Simulation summary

- rhombohedral Co2Ru5 in R-3m, No. 166: DFT (r2SCAN) (remark: the magnetic order is undecided) magnetic moment 0.5 μB/atom
- monoclinic AlCa2CoO5 in P21/c, No. 14: r2SCAN+U maximum local magnetic moment 2.88 μ_B, μ0M 0.00 T, energy change from FM to the most stable non-FM ordering -3 meV per magnetic atom
- monoclinic gold monosulfide in C2/m, No. 12, spin-paired calculation: r2SCAN+rVV10 atomic volume 22 Å3/atom
- tetragonal lithium manganese dioxide in I41/a, No. 88, transition: Néel: HSE06 fit to orders, Monte Carlo T_N (HSE06, fit to magnetic configurations) 84 K; vs measured: LiMnO2 (Pmmn): Néel temperature = 261.5 K (by neutron diffraction, on a powder)
- YThCrCoSi4 in Pmmn: DFT (r2SCAN) maximum local magnetic moment 2.93 μ_B, μ0M 0.00 T, magnitude of the spin polarisation P at the Fermi energy 0.00 %, energy change from FM to the most stable non-FM ordering -226 meV per magnetic atom
- monoclinic BLiO4Si in Pc, No. 7: DFT (r2SCAN) largest e33 over all crystal orientations 0.44 C/m2, maximum longitudinal piezoelectric strain coefficient 2.4 pC/N, g33,max 43.7 mV m/N, largest shear piezoelectric strain constant 3.9 pC/N, dh 0.4 pC/N, largest squared coupling factor of the longitudinal thickness mode 1.6 %
- trigonal H13Sr2Th4 in P3m1, No. 156: derived from the RPA on the volume (on r2SCAN's orbitals) ρ_RPA 7.38 g/cm3
- LiCo2Rh in P3m1: DFT (r2SCAN) formation enthalpy 0.1 eV atom⁻¹
- orthorhombic trigermanium tetranitride in Pbcn, No. 60: DFT (r2SCAN) mass density 4.93 g/cm3, energy of cohesion 4.48 eV atom⁻¹; vs measured: Ge3N4 (hexagonal): density = 5.25 g/cm³ (powder, 298 K)
- monoclinic Bi2NiO5 in C2/c, No. 15: r2SCAN+U+rVV10 theoretical bandgap energy 1.1 eV
- orthorhombic Cu2P2Pt in Cmmm, No. 65: r2SCAN+rVV10 atomic volume 16 Å3/atom
- cubic S6ScTm3 in Ia-3, No. 206: DD-r2SCANH (remark: 4f levels left out) excess of the smallest direct bandgap over the fundamental bandgap at the DD-r2SCANH level 0.00 eV
- monoclinic Mn3NiSi4 in P21, No. 4: DFT (r2SCAN) magnetic moment 0.0 μB/atom
- La2NbO4 in P2/m: DFT (r2SCAN) magnetic moment 0.0 μB/atom
- orthorhombic Mn8Si in Fmm2, No. 42: DFT (r2SCAN) theoretical bandgap energy 0.0 eV
- Bi2FeMoO7 in P41, (120) surface: r2SCAN+rVV10 surface energy γ 0.8 J/m²